Fe3Pd2 (space group I4/mmm, no. 139) | PET-OMat-S (machine-learned potential) (remark: without LO-TO splitting) | highest Γ-point phonon frequency: 256 cm-1
HgS2Se2Zn3 (space group Pmm2, no. 25) | PET-MAD-S 1.6+D3(BJ) (machine-learned potential) (remark: without LO-TO splitting) | highest Γ-point phonon frequency: 305 cm-1
GeSi3 (space group P-4m2), +2% biaxial strain in the (100) plane | r²SCAN (remark: without LO-TO splitting) | highest Γ-point phonon frequency: 483 cm-1 [experimental value: Si0.75Ge0.25 (diamond-type random alloy, Fd-3m): highest zone-centre phonon 502 cm⁻¹ (film, 300 K, Raman scattering)]
delta-NTa (space group Fm-3m, no. 225) | GGA-PBEsol (remark: without LO-TO splitting) | highest Γ-point phonon frequency: 410 cm-1